First-principles data

Compound & Space group & Theory & V/N [A^3/atom] & measured \\
\hline
orthorhombic Li$_{19}$Cu$_{6}$Cl$_{17}$ & Cmmm, No. 65 & optB86b-vdW & 16.0 & - \\
orthorhombic Sr$_{2}$Ge$_{2}$TeO$_{9}$ & I222, No. 23 & PBEsol & 13.4 & - \\
trigonal Rb$_{3}$V$_{5}$O$_{14}$ & P31m, No. 157 & r2SCAN & 15.8 & volume 15.76 Å³/atom (296 K, diffraction) \\
rhombohedral strontium nitride bromide & R-3m, No. 166 & r2SCAN+rVV10 & 24.1 & volume 24.37 Å³/atom (diffraction) \\
triclinic LiZrP$_{8}$ & P-1, No. 2 & PBEsol & 18.7 & - \\
orthorhombic OsBeGe & Fdd2, No. 43 & r2SCAN & 12.2 & - \\
rhombohedral rhodium triphosphide & R-3c, No. 167 & r2SCAN & 14.9 & - \\
Na4H(OH)3 & P1 & r2SCAN+rVV10 & 10.3 & - \\
orthorhombic KAgO & Ibam, No. 72 & r2SCAN+rVV10 & 19.4 & KAgO (I-4m2): volume 22.34 Å³/atom (diffraction) \\
tetragonal BaNiSn$_{2}$Bi & I4mm, No. 107 & r2SCAN & 26.9 & - \\
hexagonal NaMgN & P-6m2, No. 187 & r2SCAN+rVV10 & 15.0 & - \\
CsSrI3 & Pnma & r2SCAN & 50.5 & - \\